DFT results

Np₂Se₆Tl₃V [C2/m]
functional: r2SCAN+rVV10
volume: 27.7 Å3/atom

Cs₂FeH₆Li [P3̄m1]
functional: DFT-r2SCAN
volume: 15.9 Å3/atom

V₃W₁₃ [Amm2]
functional: DFT-r2SCAN
volume: 15.4 Å3/atom

C₃Hf₄In₃Zr₂ [C2/c]
functional: DFT-r2SCAN
volume: 17.9 Å3/atom

Eu2Pt2O7 [Fd-3m]
functional: DFT-r2SCAN
volume: 12.4 Å3/atom

Fe₆Ga₆Zr [Immm]
functional: DFT-r2SCAN
volume: 13.9 Å3/atom

La₆Rh₄Y [P1]
functional: DFT-r2SCAN
volume: 27.7 Å3/atom

Ag₂Ga₂MgZn [P2₁/m]
functional: DFT-r2SCAN
volume: 18.2 Å3/atom

F₈NpSrTl₂ [Pmmm]
functional: r2SCAN+U
volume: 17.9 Å3/atom

Br₄INSc₄ [C2/m]
functional: r2SCAN+rVV10
volume: 22.9 Å3/atom

Ba2Mg5Zn4 [C2/m]
functional: DFT-r2SCAN
volume: 27.0 Å3/atom

potassium cyanamide (K₂CN₂) [C2/m]
functional: DFT-r2SCAN
volume: 17.9 Å3/atom

C₂₆H₃₁NO₄ [P1]
functional: r2SCAN+rVV10
volume: 8.4 Å3/atom

YPd4Al8 [I4/mmm]
functional: DFT-r2SCAN
volume: 16.0 Å3/atom

CrFeO₆Sr₂ [P1]
functional: r2SCAN+U
volume: 11.5 Å3/atom

NiGa2S4 [C2]
functional: DFT-r2SCAN
volume: 20.6 Å3/atom

GaMgNd [P6̄2m]
functional: DFT-r2SCAN
volume: 24.2 Å3/atom
experiment: volume = 24.05 Å³/atom (diffraction)

La3Pd2Cu [P21/m]
functional: DFT-r2SCAN
volume: 25.5 Å3/atom

GaInMg [P6̄2m]
functional: DFT-r2SCAN
volume: 21.4 Å3/atom

Ca₂NPSr [P4/mmm]
functional: DFT-r2SCAN
volume: 22.5 Å3/atom

Ca₂MgNZn [P4/mmm]
functional: DFT-r2SCAN
volume: 20.4 Å3/atom

MgRh₄Sc₂Y [R3̄m]
functional: DFT-r2SCAN
volume: 16.9 Å3/atom

Th3Am2O9 [I-4m2]
functional: DFT-r2SCAN
volume: 15.4 Å3/atom

NiPd₂Zn₄ [I4/mmm]
functional: DFT-r2SCAN
volume: 14.3 Å3/atom